Computed values

Within r2SCAN, InV2O5 (Cmcm, #63) is found to have a V magnetic moment of 1.14 μ_B.
CaEuBr4 (P2/m) was studied in r²SCAN+rVV10, where its Eu magnetic moment equals 6.89 μ_B.
Within r2SCAN, CuMnTeO6 (P42nm) is found to have a Cu magnetic moment of -0.79 μ_B and a Mn magnetic moment of 2.73 μ_B.
EuYbH2I2 (P4mm, #99) was studied in r²SCAN+rVV10, where its Eu magnetic moment equals 6.68 μ_B.
Within r²SCAN+rVV10, Cs2CrCl4 (cesium tetrachlorochromate(II)) (I4/mmm, #139) is found to have a Cr magnetic moment of 3.49 μ_B.
Co3C (tricobalt carbide) (Pnma, #62) was studied in r2SCAN, where its C magnetic moment equals -0.06 μ_B.
Within r2SCAN, LuMnRh2 (Fm-3m, #225) is found to have a Lu magnetic moment of -0.08 μ_B, a Mn magnetic moment of 4.06 μ_B and a Rh magnetic moment of 0.39 μ_B.
Within r²SCAN+rVV10, Ag3PdBr8 (R-3m, #166) is found to have an Ag magnetic moment of 0.15 μ_B and a Pd magnetic moment of 0.17 μ_B.
FeRe2O8 (iron(II) perrhenate) (C2/m, #12) was studied in r²SCAN+U+rVV10, where its Fe magnetic moment equals 3.47 μ_B.
Within r2SCAN, Pd2MnSn (Fm-3m) is found to have a Pd magnetic moment of 0.08 μ_B, a Mn magnetic moment of 4.21 μ_B and a Sn magnetic moment of -0.04 μ_B. When it is measured, the ordered moment is 4.23 μB (for Mn, magnetic and neutron diffraction study).
Cr3TiTe8 (R-3m, #166) was studied in r²SCAN+rVV10, where its Cr magnetic moment equals 2.94 μ_B and its Ti magnetic moment equals 0.04 μ_B.
Within r2SCAN, Tl2Cu(SeO4)2·6H2O (P21/c) is found to have a Cu magnetic moment of 0.75 μ_B.
CrIrCl6 (C2, #5) was studied in r²SCAN+U+rVV10, where its Cr magnetic moment equals 2.75 μ_B.
YCrI6 (C2, #5) was studied in r²SCAN+U+rVV10, where its Cr magnetic moment equals 3.20 μ_B.
TiTaO4 (Cmmm) was studied in r2SCAN, where its Ti magnetic moment equals 0.49 μ_B and its Ta magnetic moment equals 0.10 μ_B.
Mn3BrCl7 (P3m1) was studied in r²SCAN+U+rVV10, where its Mn magnetic moment equals 4.08 μ_B and its Br magnetic moment equals 0.07 μ_B.
NbP2S6 (P1, #1) was studied in r²SCAN+rVV10, where its Nb magnetic moment equals 0.58 μ_B.
Within r2SCAN, VPt3 (Pm-3m, #221) is found to have a V magnetic moment of 1.69 μ_B and a Pt magnetic moment of -0.14 μ_B. Experiment gives VPt3 (phase not stated) an ordered moment of 1 μB (for V, 1.7 K, atomically ordered).
NpCl3F (C2/m, #12) was studied in r²SCAN+rVV10, where its Np magnetic moment equals 2.42 μ_B.
Within r²SCAN+U, orthorhombic La327 (Cmcm, #63) is found to have a Ni magnetic moment of 1.43 μ_B. Measurements on it find an ordered moment of 0.66 μB (powder, for Ni, 4 K, muon spin rotation).
NiRhF6 (R-3, #148) was studied in r2SCAN, where its Ni magnetic moment equals 1.77 μ_B, its Rh magnetic moment equals 0.55 μ_B and its F magnetic moment equals 0.08 μ_B.
AlVF6 (R-3) was studied in r²SCAN+U, where its V magnetic moment equals 1.55 μ_B.
Within r²SCAN+U, cubic lanthanum titanium trioxide (Pm-3m, #221) is found to have a La magnetic moment of 0.11 μ_B and a Ti magnetic moment of 0.53 μ_B. As measured, LaTiO3 (orthorhombically distorted perovskite, Pnma) has an ordered moment of 0.46 μB (for Ti, neutron scattering).
Within r2SCAN, NiCoAsO6 (P-31c, #163) is found to have a Ni magnetic moment of 1.79 μ_B, a Co magnetic moment of 0.76 μ_B and an O magnetic moment of 0.21 μ_B.